Computed values

Task: estimate the DFT-PBE result for BaAuSn (#189).
Answer: atomic volume 30.3 Å^3/atom

Q: What does hybrid DFT (HSE06) give for NaPF6 (R-3m)?
A: The formation enthalpy is -2.85 eV/atom.

Task: estimate the r²SCAN+rVV10 result for TlCoBr₃ (#167).
Answer: theoretical band gap 1.46 eV

Q: What does the study of a defect in DD-RSH-CAM (on r²SCAN's structures) give for V_P in MgP₄ (#14)?
A: The donor level below the CBM (DD-RSH-CAM) is 0.55 eV, the acceptor charge transition level (CTL) of the defect above EV in DD-RSH-CAM is 0.85 eV and the min(ET − EV, EC − ET) for the deepest defect level in DD-RSH-CAM is 0.55 eV.

Q: What does DFT (r2SCAN) give for Fe₄AlGe₃ (#146)?
A: The shear modulus G is 72 GPa and the Young's modulus of elasticity is 183 GPa.

Task: estimate the DFT (r2SCAN) result for Na₃TcO₅ (#166).
Answer: atomic volume 16.4 Å^3/atom

Task: estimate the hybrid DFT (HSE06) result for Pt₂SeBr₂ (#141).
Answer: theoretical smallest direct gap 2.42 eV

Task: estimate the r²SCAN+rVV10 result for BaSnS₂ (#9).
Answer: net magnetization 0.00 μ_B/atom

Task: estimate the hybrid DFT (HSE06) result for TlLaO₂ (#194).
Answer: net magnetization 0.00 μ_B/atom

Task: estimate the hybrid DFT (HSE06) result for KAgBi₂Te₄ (#166).
Answer: theoretical smallest direct gap 1.42 eV

Q: What does r²SCAN+D4 give for NSe₂Br₃ (#42)?
A: The atomic volume is 29.5 Å^3/atom.

Task: estimate the diffusion Monte Carlo on cohesion (with LDA's fixed nodes, against r²SCAN+rVV10) result for Ba₂SiSe₄ (#11).
Answer: cohesive energy correction ΔE_coh from diffusion quantum Monte Carlo -0.13 eV/atom

Q: What does hybrid DFT (HSE06) give for Cs₂PdCl₄ (#123)?
A: The net magnetization is 0.00 μ_B/atom.

Task: estimate the r²SCAN+U with spin-orbit coupling result for Sr₂CrOsO₆ (#124).
Answer: canting angle of the magnetic moments 2.00 ° and canting-induced net magnetic moment per magnetic atom 0.086 Bohr magnetons

Task: estimate the DFT-PBE result for chalcopyrite AgAlS₂.
Answer: atomic volume 21.7 Å^3/atom
When it is measured, the volume is 20.80 Å³/atom (diffraction).

Task: estimate the DFT-PBE result for Cs₂Cd₃Te₄ (#72).
Answer: calculated density 5.05 g/cm3 and crystal binding energy relative to isolated atoms 2.22 eV/atom
As measured, Cs2Cd3Te4 (phase not stated) has a density of 5.54 g/cm³.

Task: estimate the PBEsol+U+V result for LiVF₃ (#148) (element: V).
Answer: mean U_LR 5.73 eV, average metal–ligand intersite Hubbard V from linear response 1.11 eV and PBEsol+U+V d-orbital weight at the VBM 85 %

Q: What does hybrid DFT (HSE06) give for SnBrF (#129)?
A: The theoretical smallest direct gap is 2.92 eV.

Q: What does HSEsol give for thiogallate-type CdAl₂S₄?
A: The theoretical smallest direct gap is 3.98 eV, the calculated density is 3.14 g/cm3 and the energy relative to competing phases is 22 meV/atom.
Measurements on it find a band gap of 3.82 eV (single crystal, 295 K, transmittance and reflectance) and a density of 3.06 g/cm³ (thiogallate).

Q: What does DFT (r2SCAN) give for Pt5ZnP (P4/mmm)?
A: The shear modulus G is 80 GPa and the Young's modulus of elasticity is 215 GPa.

Task: estimate the DFT (r2SCAN) result for LiGd₂MgAl₂ (#12).
Answer: net magnetization 0.00 μ_B/atom

Q: What does optB86b-vdW give for CaBiO₂Br (#63)?
A: The atomic volume is 19.6 Å^3/atom.

Q: What does DFT (r2SCAN) give for BaAlO(BO₃) (#19)?
A: The calculated density is 3.86 g/cm3, the energy relative to competing phases is 20 meV/atom and the crystal binding energy relative to isolated atoms is 6.41 eV/atom.

Q: What does DFT-PBE give for Ag₄Hf₃O₈ (#166)?
A: The calculated density is 7.82 g/cm3, the energy relative to competing phases is 120 meV/atom and the crystal binding energy relative to isolated atoms is 5.61 eV/atom.

Q: What does r²SCAN+rVV10 give for FeBrCl (#10)?
A: The net magnetization is 0.00 μ_B/atom.

Task: estimate the DFT (r2SCAN) result for V₂Al(101) (#139).
Answer: surface energy σ 2.25 J/m²

Q: What does DFT (r2SCAN) give for Ba4Cu3ReO12 (R-3m)?
A: The net magnetization is 0.00 μ_B/atom.

Q: What does DFT (r2SCAN) give for Rb₂TiH₆ (#225)?
A: The theoretical band gap is 2.31 eV.

Q: What does hybrid DFT (HSE06) give for Na2NiO2 (Cmc21)?
A: The theoretical smallest direct gap is 4.06 eV.

Task: estimate the DFT (LDA) result for rhombohedral CsGeI₃ (compare: elements).
Answer: DFT-LDA atomic volume 38.34 Å^3/atom and LDA formation energy -0.840 eV/atom
In experiments on CsGeI3 (R3m), the volume is 42.79 Å³/atom (293 K, diffraction).

Task: estimate the HSE06 with spin-orbit coupling result for RbAuO₂ (#63).
Answer: theoretical band gap 3.38 eV

Q: What does r²SCAN+rVV10 give for TlBiTe₂ (#194)?
A: The bulk modulus B is 35 GPa.